Calculated properties

## GaS in P-62c
rev-vdW-DF2 results
volume: 22.7 Å³/atom
experiment: GaS (P63/mmc): volume 21.57 Å³/atom (diffraction)